DFT results

Within GGA-PBEsol, ytterbium dihydride in Pnma (+1% [100] uniaxial strain) is found to have a static dielectric constant of 9.2.

As measured, unstrained MgTe (β, wurtzite, P63mc) has a static permittivity of 6.1. Within GGA-PBE, wurtzite magnesium telluride (+2.4% (112̄0) biaxial strain, out-of-plane dimension fixed) is found to have a static dielectric constant of 8.4.

Al1 Ga1 P2 in R3m (-3.6% (0001) biaxial strain, out-of-plane dimension fixed) was studied in GGA-PBEsol, where its static dielectric constant equals 11.1.

NaPF6 in R-3 (on the lattice of NaAsF6) was studied in GGA-PBEsol, where its static dielectric constant equals 3.7.

N8 Si3 Zr3 in R3̄m (with the lattice vectors of Zr₃Ge₃N₈) was studied in GGA-PBEsol, where its static dielectric constant equals 45.2.

Experimentally, MgS (Fm-3m) has a static permittivity of 11 (rock salt). Within GGA-PBE, B1 magnesium sulfide is found to have a static dielectric constant of 16.3.

Within GGA-PBEsol, Hf1 O8 Si1 Sn2 in Cmm2 is found to have a static dielectric constant of 15.0.

In the lab, unstrained TiO2 (phase not stated) shows a static permittivity of 85 (at 10 GHz). Within GGA-PBEsol, TiO2 in Fd-3m (+1.2% biaxial strain in the (001) plane) is found to have a static dielectric constant of 7.2.

Mg1 O2 Zn1 in R3m (-3% isotropic strain within the (0001) plane) was studied in GGA-PBE, where its static dielectric constant equals 7.4.

S6 Sn2 Zr1 in P3̄m1 was studied in PBE+D3(BJ), where its static dielectric constant equals 22.1.

Ba3 Sr1 Te4 in Pm3̄m (+1% [110] uniaxial strain) was studied in GGA-PBEsol, where its static dielectric constant equals 13.3.

Ge3 N8 Si3 in P6̄ (+2.4% isotropic strain within the (0001) plane) was studied in GGA-PBEsol, where its static dielectric constant equals 9.3.

Within GGA-PBEsol, Al1 B1 N2 in P3m1 is found to have a static dielectric constant of 10.3.

Within GGA-PBEsol, N8 Si5 Zr1 in R3̄m is found to have a static dielectric constant of 26.6.

Within GGA-PBE, YAlN2 in R-3m is found to have a static dielectric constant of 36.9.

In experiments on unstrained GaN (zincblende, F-43m), the static permittivity is 9.4 (300 K). Within GGA-PBEsol, zinc-blende gallium nitride (+2.4% isotropic strain within the (001) plane) is found to have a static dielectric constant of 11.0.

calcium cyanamide in R3̄m (+1% isotropic strain within the (0001) plane) was studied in GGA-PBEsol, where its static dielectric constant equals 8.2.

In the lab, unstrained BN (phase not stated) shows a static permittivity of 7.1. Within LDA, w-boron nitride in P6₃mc (+1% isotropic strain within the (0001) plane) is found to have a static dielectric constant of 6.8.

Within GGA-PBEsol, matlockite (PbFCl) in P4/nmm is found to have a static dielectric constant of 38.9.

Within r²SCAN, In2 Nb1 O8 Sb1 in Cm is found to have a static dielectric constant of 26.6.

Ba2CaMoO6 in I4/m was studied in GGA-PBE, where its static dielectric constant equals 34.0.

Measurements on ZrO2 (P42/nmc) find a static permittivity of 26 (tetragonal, ceramic, 298 K, at 100 kHz). tetragonal zirconia was studied in GGA-PBEsol, where its static dielectric constant equals 50.0.

half-Heusler titanium cobalt antimonide (+2.4% (111) biaxial strain, out-of-plane dimension fixed) was studied in GGA-PBE, where its static dielectric constant equals 34.1.

NaYbSe2 in R-3m was studied in GGA-PBEsol, where its static dielectric constant equals 14.0.

In the lab, unstrained C (diamond, Fd-3m) shows a static permittivity of 5.68 (at 1 GHz). diamond (carbon) (+0.5% isotropic strain within the (001) plane) was studied in GGA-PBE, where its static dielectric constant equals 5.9.

Experimentally, LiNbO3 (R3c) has a static permittivity of 28 (single crystal, along polar axis). lithium niobate in R3m was studied in GGA-PBE, where its static dielectric constant equals 23.7.

Al1 In1 N2 in R3̄m was studied in GGA-PBEsol, where its static dielectric constant equals 28.7.

Experiment gives Sr2TiO4 (I4/mmm) a static permittivity of 37 (ceramic, microwave frequency). layered perovskite strontium orthotitanate was studied in GGA-PBE, where its static dielectric constant equals 105.5.

In the lab, KMgF3 (Pm-3m) shows a static permittivity of 5.98. Within GGA-PBE, cubic perovskite potassium magnesium fluoride in Pm3̄m is found to have a static dielectric constant of 6.9.

In the lab, unstrained LiCl (Fm-3m) shows a static permittivity of 11.95 (tabulated). Within r²SCAN, rock-salt lithium chloride (-2% isotropic strain within the (001) plane) is found to have a static dielectric constant of 12.4.

Within GGA-PBEsol, rock-salt strontium telluride in Fm3̄m (-1.5% isotropic strain within the (001) plane) is found to have a static dielectric constant of 11.2.

Experimentally, unstrained MgO (phase not stated) has a static permittivity of 9.65 (298 K, 10 kHz to 1 MHz). SOD-magnesium oxide (-3% isotropic strain within the (001) plane) was studied in GGA-PBE, where its static dielectric constant equals 4.5.